DFT results

We ran vdW-DF-cx on Zr₂SrBaO₆ (space group Imm2, #44) and found that its average electron effective mass is 0.64 m0. We ran HSE06 on neutral Nb on the Zr site in Nb₅ZrN₆ (space group R32, #155) (48-atom cell, μi = μi(pure element)) (remark: doubtful: it includes the strain energy of another functional's geometry) and found that its defect formation enthalpy ΔHf is 1.0 eV. When Mo-site Cr (site 4 of 5) in Mo₅W₃ (space group Pmm2, #25) (10% Cr-doped) is calculated with r2SCAN+SOC, the DOS within ~0.4 eV of EF is 0.503 states/eV per atom. When AlAu₄Ti₃ (100) (space group I4/mmm, #139) (4.4 Å thin film) is calculated with PBEsol+SOC, the DOS within ~0.2 eV of EF is 0.901 states/eV per atom, the maximum atom-resolved spin moment is 0.918 μB and the maximum magnitude of the site-projected orbital moment is 0.013 μB. We ran LDA on alpha-arsenic tritelluride and found that its theoretical width of the largest electronic gap close to EF is 0.264 eV and its theoretical energy separation between the highest filled and lowest empty states is 0.264 eV. When As2Te3 (C2/m) is measured, the band gap is 0.46 eV (alpha, monoclinic). When Bi-site W (next to 3 S) in sulphotsumoite (Bi₃Te₂S) (16.7% W-doped) is calculated with rSCAN, the net magnetic moment of the simulation cell (spin only) is 3.001 μB and the maximum atom-resolved spin moment is 2.590 μB. We ran HSE06 on Nb-site Ti in PdFe₂Nb₈Sb₄ (space group C2, #5) (substituted fraction x = 1/16) and found that its DOS within ~0.4 eV of EF is 0.426 states/eV per atom. When Al₃Ca₂ (space group Fdd2, #43) is calculated with LDA (remark: doubtful: it includes the strain energy of another functional's geometry), the formation energy is -0.3 eV/atom. When Cu₃CaSi₃GeO₁₂ (space group R3̄, #148) is calculated with PBEsol, the bulk modulus B is 250 GPa. We ran r2SCAN+D3(BJ) on a freestanding sheet of Sn₂SSe₃ (space group Pmn2₁, #31) (1 monolayer) (remark: doubtful) and found that its electron affinity χ is 5.2 eV. We ran r²SCAN on Ga₄WMoSb₂O₁₆ (space group Immm, #71) (remark: doubtful: the cells may be in different spin or electronic states, so their differences needn't come from the stated change) and found that its mixing energy relative to MoGa₂SbO₈ and WGa₂SbO₈ in the Cmmm structure is 10.22 meV atom⁻¹. We ran SevenNet-l3i5 (machine-learned potential) on Co₄Ir₃ (112̄0) (space group R3̄m, #166) (5.2 Å thin film) and found that its γ_surf is 2.9 J/m². We ran GW (G0W0@r2SCAN) on a freestanding sheet of InSiTe₃ and found that its theoretical band gap is 2.0 eV. When CrClBr2 (space group C2/m) is calculated with r2SCAN+rVV10, the average layer-to-layer distance is 6.073 Å. When BaHgAsF (space group P4/nmm) is calculated with PBEsol, the formation energy is -1.8 eV/atom. When the (110) surface of CoAgAl2 (space group Fm-3m) (4.2 Å film) is calculated with PBEsol, the work function is 4.5 eV. We ran HSE06 on a neutral Zr vacancy (next to 6 Se) in ZrPtSe2Te2 (space group P3m1) (36-atom cell, from the pure elements) (remark: doubtful: it includes the strain energy of another functional's geometry) and found that its defect formation enthalpy ΔHf is 6.9 eV. When Tl-site Pb in Tl₂TeCl₂Br₄ (space group C2/m, #12) (substituted fraction x = 1/8) is calculated with PBEsol, the theoretical width of the largest electronic gap close to EF is 1.542 eV and the theoretical energy separation between the highest filled and lowest empty states is 0.000 eV. When Ag₄Si (space group P4̄2₁c, #114) is calculated with PET-OMat-S (machine-learned potential), the elastic stiffness constant C44 is 39.63 GPa, the Voigt-Reuss-Hill Poisson ratio ν_VRH is 0.312, the longitudinal sound velocity vl (polycrystalline) is 3.598 km s⁻¹, the S-wave velocity of the polycrystalline material is 1.882 km s⁻¹ and the Debye temperature derived from elastic moduli is 239.9 K. We ran SOGGA on Cu2SiGeO6 (space group Pmm2) (remark: doubtful: it includes the strain energy of another functional's geometry) and found that its formation energy is -1.5 eV/atom. We ran HSE06 on InNb₄C₂Se (112̄0) (space group P6̄m2, #187) (8.1 Å thin film) and found that its DOS within ~0.2 eV of EF is 0.361 states/eV per atom. When VNbHf₄Ge₄ (space group P4/m, #83) is calculated with PET-OMat-S (machine-learned potential), the S-wave velocity of the polycrystalline material is 2.862 km s⁻¹ and the Debye temperature derived from elastic moduli is 362.1 K. We ran PBEsol on AuRb₄KO₂Te (space group P4/mmm, #123) and found that its average electron effective mass is 0.87 m0. We ran DD-RSH-CAM on Na-site K (site 3 of 3) in NpNa₅O₆ (space group C2/m, #12) (substituted fraction x = 1/15) and found that its theoretical width of the largest electronic gap close to EF is 5.638 eV and its theoretical energy separation between the highest filled and lowest empty states is 5.638 eV. When the neutral Zr vacancy in Al₈NiZr₂ (space group P4/mmm, #123) (33-atom cell, μi = μi(pure element)) is calculated with r²SCAN, the defect formation enthalpy ΔHf is 2.0 eV. When Ta₂Hf₂CN₃ (space group P3̄m1, #164) is calculated with r²SCAN, the DOS within ~0.2 eV of EF is 0.303 states/eV per atom. When Sn-site Pb in Sn₂Ta (space group P3₂12, #153) (substituted fraction x = 1/18) is calculated with r²SCAN, the DOS within ~0.4 eV of EF is 0.404 states/eV per atom. We ran r²SCAN on the neutral Cd vacancy in Cd₃Ag₃Mg₂ (space group P6̄m2, #187) (24-atom cell, μi = μi(pure element)) and found that its defect formation enthalpy ΔHf is 0.7 eV. We ran WC on neutral Cd on the Zn site (site 2 of 3) in Zn₃CdTe₄ (space group P1, #1) (32-atom supercell) and found that its theoretical width of the largest electronic gap close to EF is 1.032 eV and its theoretical energy separation between the highest filled and lowest empty states is 1.032 eV. We ran r2SCAN+SOC on La-site Y (11-fold site) in CoLa₂Ge₂ (space group C2/m, #12) (substituted fraction x = 1/12) and found that its DOS within ~0.4 eV of EF is 0.736 states/eV per atom. When a (001) film of PtCu2 (about 11 Å thick) is calculated with MS1, the DOS within ~0.2 eV of EF is 0.485 states/eV per atom. We ran LDA+U on TlInCuCl2Br2 (space group Cmcm) (remark: doubtful: it includes the strain energy of another functional's geometry) and found that its mixing energy relative to Tl₂CuCl₂Br₂ and In₂CuCl₂Br₂ in the I4/mmm structure is -6.645 meV atom⁻¹.